Benchmark for CeIr2B2C (I4/mmm)

Volume. Calculations give 12.71 Å³/atom with DFT-r2SCAN, 12.82 Å³/atom with MACE-MPA-0 (machine-learned potential), 12.46 Å³/atom with SG4, 12.82 Å³/atom with DFT-PBE and 12.51 Å³/atom with DFT-PBEsol. Measurements give 12.79 Å³/atom (diffraction).

Lattice constant a. Calculations give 3.852 Å with DFT-r2SCAN. In the lab it is 3.849 Å (diffraction).

Lattice constant c. Calculations give 10.3 Å with DFT-r2SCAN. In the lab it is 10.357 Å (diffraction).